Simulation summary

Fe2Co9Pd (P3m1) (+1% [0001] uniaxial strain) was studied in EAM (force field), where its volume equals 11.6 Å³ per atom. Within PBEsol, AuPd2CuSn2 (P3m1) (+1% uniaxial strain along [1-100]) is found to have a volume of 16.7 Å³ per atom. Experiment gives unstrained Fe3Ga (Pm-3m) a volume of 12.45 Å³/atom (diffraction). D019 Fe3Ga (+1% [0001] uniaxial strain) was studied in CHGNet 0.3.0 (machine-learned potential), where its volume equals 12.1 Å³ per atom. CoP2 (Pa-3) was studied in SCAN, where its volume equals 13.1 Å³ per atom. Measurements on unstrained InF3 (R-3c) find a volume of 15.19 Å³/atom (diffraction). InF3 (R-3c) (-3% biaxial strain in the (0001) plane) was studied in MACE-MPA-0+D3(BJ) (machine-learned potential), where its volume equals 14.7 Å³ per atom. Within r2SCAN, CuGaOSe (P3m1) (P = 5 GPa) is found to have a volume of 16.1 Å³ per atom. Within PET-OMat-S (machine-learned potential), Cu2Ni2Al5Si3 (Fmm2) is found to have a volume of 14.7 Å³ per atom. Within HSE06, Cs2Na2HfSe4 (C222) is found to have a volume of 38.4 Å³ per atom. Within PET-OMat-S (machine-learned potential), WMo3 (P2/m) (+1.5% uniaxial strain along [001]) is found to have a volume of 16.0 Å³ per atom. MgHf5 (P-62m) was studied in OFR2, where its volume equals 21.5 Å³ per atom. Within PBEsol, Na3TaSe4 (I-42m) is found to have a volume of 31.9 Å³ per atom. IrCu6 (R-3m) (+0.5% uniaxial strain along [0001]) was studied in r2SCAN, where its volume equals 12.1 Å³ per atom. As measured, C16H12N2O8PtS4 (P-1) at ambient pressure has a volume of 11.49 Å³/atom (173 K, diffraction). C16H12N2O8PtS4 (P-1) (P = 4 GPa) was studied in r2SCAN+rVV10, where its volume equals 9.6 Å³ per atom. NbW2Mo4 (C2/m) (-0.8% [001] uniaxial strain) was studied in PET-MAD-S 1.6 (machine-learned potential), where its volume equals 16.0 Å³ per atom. ZrTiAs2Se2 (C2/c) was studied in PBEsol, where its volume equals 18.7 Å³ per atom. Within BEEF-vdW, Kr (Fm-3m) (P = 2 GPa) is found to have a volume of 40.6 Å³ per atom.